Simulation summary

Compound & Space group & System & Functional & Remark & Result & experimental value \\
\hline
tetragonal BaCdPF & P4/nmm & - & DFT (PBEsol) & doubtful & mean high-frequency relative permittivity 7.581; n_avg (long-wavelength limit, mean over directions) 2.753 & - \\
vacancy-ordered double perovskite cesium hexachlorotellurate & - & at 1 GPa & DFT-LDA & - & mean high-frequency relative permittivity 3.716 & - \\
wurtzite GaN & P63mc & +1% uniaxial strain along [11-20] & DFT (r2SCAN) & - & mean high-frequency relative permittivity 5.446; n_avg (long-wavelength limit, mean over directions) 2.334 & unstrained GaN (hexagonal, P63mc): refractive index = 2.4; unstrained GaN (wurtzite, P63mc): electronic permittivity = 5.47 (300 K) \\
B1 sodium iodide & - & - & AM05 & - & mean high-frequency relative permittivity 3.333; n_avg (long-wavelength limit, mean over directions) 1.826; Δn (n_e − n_o) 0.000 & electronic permittivity = 3 (rock-salt), refractive index = 1.774 (cubic, at 589 nm) \\
orthorhombic ordered Cd0.5Zn0.5S0.5Se0.5 & Pmm2 & -1% biaxial strain in the (010) plane & DFT (PBE) & doubtful & mean high-frequency relative permittivity 6.906; n_avg (long-wavelength limit, mean over directions) 2.628 & - \\
wurtzite silicon carbide & - & +2% biaxial strain in the (0001) plane & PBE+D3(BJ) & - & mean high-frequency relative permittivity 7.170 & unstrained SiC (P63mc): electronic permittivity = 6.84 (along c, long-wavelength limit of Cauchy fit to measured indices) \\
hexagonal MgS2 (magnesium sulfide) & P6_3/mmc & - & revPBE+D4 & doubtful & mean high-frequency relative permittivity 6.136; n_avg (long-wavelength limit, mean over directions) 2.477 & - \\
rhombohedral Rb4HgP2 (rubidium mercury phosphide) & R-3m & - & DFT (PBEsol) & doubtful & mean high-frequency relative permittivity 5.057; n_avg (long-wavelength limit, mean over directions) 2.249 & - \\